{"compound": "zinc-blende MgSe", "space_group": "F-43m", "system": "+1.6% biaxial strain in the (001) plane", "method": "GGA-PBEsol", "volume [Å^3/atom]": 26}
{"compound": "CoNiCuSn2", "space_group": "P3m1", "method": "GGA-PBEsol", "remark": "without LO-TO splitting", "ω_max(Γ) [cm-1]": 272}
{"compound": "Y2Se3", "space_group": "R-3c", "method": "LDA (VWN)", "effective mass of electrons [m0]": 0.86}
{"compound": "Y2AlInO6", "space_group": "Cm", "method": "r2SCAN+D3(BJ)-ATM", "average high-frequency dielectric constant": 3.791, "direction-averaged n(0)": 1.947}
{"compound": "NiPt3Co4", "space_group": "C222", "method": "PBEsol+DMFT", "max. long-lived d moment (PM state) [Bohr magnetons]": 1.486, "largest instantaneous d-shell moment m_inst [Bohr magnetons]": 1.857, "mass enhancement factor": 3.275}
{"compound": "MgGaAlO4", "space_group": "R3m", "method": "evGW@r2SCAN", "calculated band gap [eV]": 6.1}
{"compound": "Zn4Si", "space_group": "I4/m", "method": "GGA-PBEsol", "near-Fermi-level density of states (DOS, window half-width ≈ 0.2 eV) [states/eV per atom]": 0.292, "isotropically averaged Drude plasma energy [eV]": 10.13, "ħω_p,ab [eV]": 10.03, "c-axis Drude plasma frequency [eV]": 10.33, "directionally averaged resistivity–mean free path product [10⁻¹⁶ Ω m²]": 6.944, "basal-plane ρλ [10⁻¹⁶ Ω m²]": 7.041}
{"compound": "Y2La2O", "space_group": "P4/mmm", "system": "on the lattice of Y2Sc2O", "method": "GGA-PBEsol", "average distance from each atom to its closest neighbor [angstrom]": 2.492, "mean first-shell distance at the La site [angstrom]": 3.168}
{"compound": "W2IrRh", "space_group": "Cmmm", "method": "GGA-PBEsol", "remark": "without LO-TO splitting", "ω_max(Γ) [cm-1]": 224}
{"compound": "CaIr2SiPb", "space_group": "I4mm", "method": "LAK", "volume [Å^3/atom]": 21}
{"compound": "Ca2Cu2AsSb", "space_group": "Amm2", "method": "GGA-PBEsol", "calculated band gap [eV]": 0.0}
{"compound": "GaGeP", "space_group": "P3m1", "method": "HSE", "bulk modulus K [GPa]": 81}
{"compound": "In3GaP3As", "space_group": "Cm", "system": "on the lattice of In3GaP3Sb", "method": "r²SCAN", "lowest ω_opt(Γ) (< 0 if imaginary) [cm-1]": 55.24}
{"compound": "BAlAs2", "space_group": "Pmm2", "system": "+3% biaxial strain in the (001) plane, other dimensions held", "method": "GGA-PBEsol", "remark": "doubtful: the gap is so narrow that the bands may be crossed or inverted", "calculated minimum direct band gap [eV]": 0.088}
{"compound": "ScW5", "space_group": "Cmmm", "method": "r²SCAN", "dimensionless electron–phonon coupling λel-ph": 0.489, "mean free path le of conduction electrons at room temperature [nm]": 9.664}
{"compound": "BaAlGaSe4", "space_group": "Ama2", "system": "+3% uniaxial strain along [001], other dimensions held", "method": "LDA", "calculated minimum direct band gap [eV]": 2.334}
{"compound": "IrRuO4", "space_group": "P-421m", "system": "2 + 2 superlattice", "method": "PBEsol+DMFT", "max. long-lived d moment (PM state) [Bohr magnetons]": 0.333, "largest instantaneous d-shell moment m_inst [Bohr magnetons]": 1.500, "mass enhancement factor": 1.246}
{"compound": "SnPbInI7", "space_group": "Cm", "method": "r²SCAN", "E_f [eV per atom]": -0.8}
{"compound": "RhPt2Sn2", "space_group": "P-3m1", "method": "GGA-PBEsol", "lowest ω_opt(Γ) (< 0 if imaginary) [cm-1]": 44.69}
{"compound": "BaSrMnTeO6", "space_group": "F-43m", "method": "MACE-MPA-0 (machine-learned potential)", "remark": "not the ground state", "bulk modulus K [GPa]": 117}
{"compound": "Sr2PtGe", "space_group": "Amm2", "method": "PET-OMAD-S (machine-learned potential)", "E_f [eV per atom]": -0.7}
{"compound": "InGa3Al4N8", "space_group": "P3m1", "method": "r²SCAN", "volume [Å^3/atom]": 11}
{"compound": "CaScZn4", "space_group": "Pmmm", "method": "HSE", "lowest ω_opt(Γ) (< 0 if imaginary) [cm-1]": 86.23}
{"compound": "rock-salt MgO", "system": "+2.4% biaxial strain in the (110) plane", "measured": "unstrained MgO (Fm-3m): band gap 7.6 eV", "method": "GLLB-SC", "calculated band gap [eV]": 7.8}
{"compound": "ordered W0.5Mo2.5Al", "space_group": "P-4m2", "method": "rev-vdW-DF2", "near-Fermi-level density of states (DOS, window half-width ≈ 0.2 eV) [states/eV per atom]": 0.444}
{"compound": "MnP-type WP", "space_group": "Pnma", "system": "+4.5% biaxial strain in the (001) plane", "measured": "unstrained WP (Pnma): volume 14.39 Å³/atom (diffraction)", "method": "HSE", "volume [Å^3/atom]": 15}
{"compound": "La6IrO12", "space_group": "R-3", "system": "+2.4% uniaxial strain along [0001]", "method": "AM05", "largest local magnetic moment (spin contribution) [Bohr magnetons]": 1.523}
{"compound": "RhNbO4", "space_group": "I41md", "method": "GGA-PBEsol", "volume [Å^3/atom]": 11}
{"compound": "ordered GaSe0.75S1.25", "space_group": "P1", "method": "MS0", "remark": "doubtful: it includes the strain energy of another functional's geometry", "ΔH_mix relative to GaSe2 (P1) and GaS2 (P1) [meV per atom]": 3.667}
{"compound": "Hf2Mn3Fe", "space_group": "R-3m", "system": "+2% uniaxial strain along [0001]", "method": "GGA-PBEsol", "near-Fermi-level density of states (DOS, window half-width ≈ 0.2 eV) [states/eV per atom]": 0.954, "spin polarization near the Fermi level [%]": 0.09, "largest local magnetic moment (spin contribution) [Bohr magnetons]": 1.511, "E(ε) − E(0) [meV per atom]": 3.975, "uniaxial stress σ (positive in tension) [GPa]": 4.613}
{"compound": "LiTaO2", "space_group": "P63/mmc", "method": "MACE-MPA-0 (machine-learned potential)", "bulk modulus K [GPa]": 172}
{"compound": "CaZrO3", "space_group": "R3c", "measured": "CaZrO3 (perovskite type, Pnma): density 4.621 g/cm³ (X-ray cell volume)", "method": "GGA-PBEsol", "unit-cell edge length a [angstrom]": 5.625, "lattice parameter c [angstrom]": 14.30, "theoretical density [g cm⁻³]": 4.560, "average distance from each atom to its closest neighbor [angstrom]": 2.099}